Simulation summary

CaAu4Ag2 (I4/mmm), neutral Au vacancy, 28-atom cell / GGA-PBEsol / D(E) averaged from about 0.4 eV below to about 0.4 eV above E_F: 0.326 states/eV per atom
Ge5S2Se2Te (R3m) / PET-OMat-S (machine-learned potential) / E_form: -0.2 eV per atom
ordered Cd0.6Zn0.4Te (0 1 0) (Cm), 4.5 Å film / BEEF-vdW / computed smallest direct gap: 2.018 eV; vs experiment: Cd0.6Zn0.4Te (alloy, F-43m): band gap 1.84 eV (film, 4.5 K, exciton photoluminescence plus binding energy)
fluorite CaF2 (3 1 1), 6.5 Å film / LDA (remark: doubtful: it includes the strain energy of another functional's geometry) / surface energy per unit area: 1.0 J m-2; vs experiment: CaF2 (fluorite, Fm-3m): surface energy 0.45 J/m² (controlled cleavage)